Computed values

When Sn3GeO8 (C2/m) (biaxial ε_∥ = +3%, (001) plane) is calculated with DFT-PBEsol, the lattice constant a is 9.591 Å, the lattice constant b is 6.466 Å, the lattice constant c is 4.538 Å, the density is 6.571 g/cm³, the mean distance to the nearest neighbour is 1.985 Å and the shortest distance from Sn to its first shell of neighbours is 2.027 Å.
When InGaO3 (P63/mmc) (keeping the ScInO3 lattice) is calculated with DFT-PBE, the mean distance to the nearest neighbour is 2.084 Å and the mean distance from the Ga site to its 5 nearest neighbours is 2.027 Å.
We ran PBE+D3(BJ) on Sn3S5Se (P3m1) and found that its theoretical band gap is 0.78 eV.
We ran PET-OMat-S (machine-learned potential) on Fe2CaP2 (I4/mmm) (remark: without LO-TO splitting) and found that its highest zone-center phonon is 413 cm⁻¹.
We ran PET-OMat-S (machine-learned potential) on Sn2GePb5 (P3m1) and found that its volume is 39.2 Å³ per atom.
When NbSiC2 (P3m1) (biaxially strained by -2.4% in the (0001) plane, cell otherwise fixed) is calculated with DFT-PBEsol, the density of states within about 0.2 eV of the Fermi level is 0.275 states/eV per atom.
When Fe4InLiO8 (F-43m) is calculated with MACE-MPA-0 (machine-learned potential) (remark: not the ground state), the shear modulus (Hill average) is 57.40 GPa, the Young's modulus (Hill average) is 150.4 GPa, the elastic constant C11 is 179.1 GPa, the elastic constant C12 is 108.3 GPa and the elastic constant C44 is 79.44 GPa.
When galena (PbS) (Fm-3m) (+1.5% uniaxial strain along [110]) is calculated with DFT-PBE, the volume is 27.3 Å³ per atom. In the lab, unstrained PbS (Fm-3m) shows a volume of 25.91 Å³/atom (150 K, diffraction).
When 4H-Cu (uniaxial strain ε = +1% along [11-20]) is calculated with GFN1-xTB (tight binding), the volume is 14.0 Å³ per atom. Experimentally, unstrained Cu (Fm-3m) has a volume of 11.50 Å³/atom (diffraction).
When hexagonal-diamond Ge (uniaxial strain ε = -0.5% along [11-20]) is calculated with DFT (LDA) (remark: without LO-TO splitting), the highest zone-center phonon is 298 cm⁻¹. Experimentally, unstrained Ge (4-layer polytype, P63/mmc) has a highest zone-centre phonon of 299 cm⁻¹ (powder, Raman).
We ran PBE+D3(BJ) on NbPBr (P-6m2) and found that its lattice constant a is 3.262 Å, its lattice constant c is 12.57 Å, its density is 5.843 g/cm³, its mean distance to the nearest neighbour is 2.582 Å, its shortest distance from P to its first shell of neighbours is 2.513 Å and its longest distance from P to its first shell of neighbours is 2.513 Å.
When a sheet of SnGeSSe (+2% uniaxial strain along a shortest lattice vector, other dimensions held) is calculated with DFT-PBEsol, the hole mass (harmonic mean over directions) is 0.232 m_e, the energy relative to the unstrained cell is 2.397 meV/atom and the uniaxial stress, positive in tension is 1.899 N/m.
When LaThRu6B4 (P6/mmm) (-3% biaxial strain in the (10-10) plane, other dimensions held) is calculated with DFT-PBEsol, the theoretical band gap is 0.00 eV.
We ran SevenNet-0 (machine-learned potential) on ZrHf2Y (Pmm2) and found that its volume is 24.6 Å³ per atom.
We ran DFT (LDA) on GaSc3N4 (Pmmm) and found that its volume is 10.5 Å³ per atom.
We ran DFT-PBEsol on NbHfAl4C5 (R3m) and found that its density of states within about 0.4 eV of the Fermi level is 0.201 states/eV per atom.
We ran HSE06@PBE on wurtzite MgO (P63mc) (+1.6% uniaxial strain along [11-20]) and found that its theoretical band gap is 4.95 eV. In experiments on unstrained MgO (rock salt, Fm-3m), the band gap is 7.7 eV.
We ran rSCAN on Au2AgSn (P-6m2) and found that its volume is 21.9 Å³ per atom.
When ZnK4P2 (R-3m) is calculated with DFT-PBEsol, the volume is 33.2 Å³ per atom. Measurements on it find a volume of 34.53 Å³/atom (diffraction).
When Cr2W2O9 (Fddd) is calculated with PBE+U, the largest spin moment on one atom is 2.860 μB.
We ran WC on fluorite-type Al2Pt and found that its density of states within about 0.2 eV of the Fermi level is 0.393 states/eV per atom, its mean Fermi velocity is 9.945 10⁵ m/s, its shear modulus (Hill average) is 39.30 GPa, its Young's modulus (Hill average) is 107.1 GPa, its elastic constant C11 is 176.2 GPa and its elastic constant C12 is 106.4 GPa.
We ran DFT-PBEsol on an atomically thin sheet of Ge5SiP6 and found that its electron effective mass is 0.26 electron masses.
When a sheet of Hf3Se5S (+1.6% biaxial strain in its plane) is calculated with HSE06@PBE, the theoretical band gap is 1.77 eV.
We ran rigid-ion Morse (force field) on TiZrLi4Si2O10 (P4mm) (biaxial ε_∥ = +1.2%, (001) plane) and found that its volume is 10.5 Å³ per atom.